First-principles data

formula  symmetry  case  measured  method  result
γ-pentaniobium trisilicide  -  H in an interstitial position (H_i)  -  DFT (r2SCAN)  binding energy of one added H atom 0.93 eV; volume that one added H atom takes up -1.0 Å³; change of the cell's net moment with one H atom added 0.00 μB
tetragonal BiGa7B8F32  I-42m  -  -  DFT (r2SCAN)  volume 16 Å³ per atom
Zr4BN2  Cmcm  -  -  r2SCAN+rVV10  shear modulus 120 GPa; Young's modulus 300 GPa
chalcopyrite silver gallium ditelluride  -  neutral Ag vacancy (V_Ag)  -  r2SCAN+rVV10  change of the net moment by a vacancy 0.00 μB
(301)-oriented orthorhombic Nb2YO5N surface  Pnma  -  -  DFT (r2SCAN)  surface energy 1.1 J/m²
cubic Pd3SrB  Pm-3m  -  -  DFT (r2SCAN)  energy of formation -0.5 eV per atom
trigonal AlLaTeO6  P-31c  -  -  DFT (r2SCAN)  shear modulus 66 GPa; Young's modulus 173 GPa
monoclinic GaFe5  C2/m  -  -  DFT (r2SCAN)  largest atomic moment 2.73 μB; magnetisation 2.05 T; size of the spin polarisation at Fermi level 18 %; lead of parallel spins over the best other order 132 meV per magnetic atom
MgFe2O4  Imma  -  MgFe2O4 (P4122): volume 9.98 Å³/atom (diffraction)  r2SCAN+U+rVV10  volume 10 Å³ per atom
SrAu2As4  Fddd  -  -  DFT (r2SCAN)  energy of formation -0.4 eV per atom
(-111)-oriented triclinic Sn16Cu19 surface  P1  -  -  DFT (r2SCAN)  surface energy 0.9 J/m²
monoclinic NbCaO4  P2_1/c  -  -  hybrid DFT (HSE06)  net moment 0.0 μB per atom
monoclinic Ca5SrO6  C2/m  -  -  DFT (r2SCAN)  energy of formation -3.2 eV per atom
(10-11)-oriented rhombohedral Ga4AuPd3 surface  R3  -  -  DFT (r2SCAN)  surface energy 1.0 J/m²
monoclinic UFeSr2O6  P2_1/c  -  -  r2SCAN+U  volume 14 Å³ per atom
orthorhombic AcLa3O4Cl4  Pmm2  -  -  r2SCAN+rVV10  shear modulus 39 GPa; Young's modulus 100 GPa